At the r2SCAN+rVV10 level, a Co2NbSb2Sc(100) slab (Pmn2_1, No. 31) (film thickness 10.5 Å) shows an E_surf of 2.08 J m⁻².
At the r2SCAN level, a neutral lithium interstitial (Li_i) in CoMg2O6W (R3, No. 146) (pure-element reservoirs, 40-atom supercell) shows an E_form of -0.48 eV.
At the PBEsol+D3(BJ) level, Ga3NP2 (Imm2, No. 44) (remark: doubtful: it includes the strain energy of another functional's geometry) shows an E_f of -0.35 eV/atom.
At the BEEF-vdW level, Cr substituting for Fe in MnFe (P-6m2) (1 in 18) shows a density of states N(E) averaged over approximately EF ± 0.4 eV of 1.317 states/eV per atom.
According to r2SCAN, the (110) surface of AuAgSb (F-43m) (18.2 Å film) has a workfunction of 4.79 eV.
According to r2SCAN, Al2CNTa4 (P-3m1, No. 164) has an a of 3.015 Å and a c-axis lattice parameter of 14.22 Å.
At the r2SCAN level, molybdenum replacing niobium (Mo_Nb) in monoclinic wolframite NbO4Sc (substituted fraction x = 1/4) shows a ΔE_sub of 3.40 eV.
At the HSE06 level, a neutral missing sulfur atom (v_S) (site 5 of 5) in Mg2S5SeZn4 (Cm, No. 8) (36-atom supercell) shows a calculated largest Eg near the Fermi energy of 3.004 eV and a calculated HOMO-LUMO gap of 3.004 eV.
At the HSE06+D3(BJ) level, gamma-InSe (R3m) shows a calculated largest Eg near the Fermi energy of 1.216 eV and a calculated HOMO-LUMO gap of 1.216 eV. In the lab, it shows a band gap of 1.26 eV (300 K, Photoluminescence).
According to HSE06, SnGe (P21) has an a of 6.313 Å, a lattice constant b of 6.369 Å, a c-axis lattice parameter of 7.658 Å, a D_calc of 6.192 g/cm3, a nearest-neighbor distance averaged over all atoms of 2.586 Å and a ∠(a, c) of the conventional cell of 90.58 °.
At the HISS level, an orthorhombic-I O2Zr(010) slab (film thickness 15.1 Å) shows a calculated band gap of 5.88 eV. When bulk O2Zr (phase not stated) is measured, the band gap is 5.8 eV (indirect).
At the LDA level, Ga5N2P2As (Imm2) (remark: doubtful: the gap is so narrow that the bands may be inverted) shows an electron band mass of 0.05 m0.